* 3C-SiC: optB86b-vdW mean atomic volume 10 Å3/atom; vs experimental value: volume 10.35 Å³/atom (diffraction)
* Si7Ge in P-43m, +1.2% biaxial strain in the (001) plane: r²SCAN mean atomic volume 21 Å3/atom